We ran HISS on wurtzite InAs [P63mc] and found that its calculated largest energy gap near the Fermi level is 0.811 eV and its calculated E_gap (HOMO-LUMO) is 0.811 eV. In experiments on InAs (wurtzite, P63mc), the band gap is 0.48 eV (nanostructure, 10 K, polarized photocurrent spectroscopy).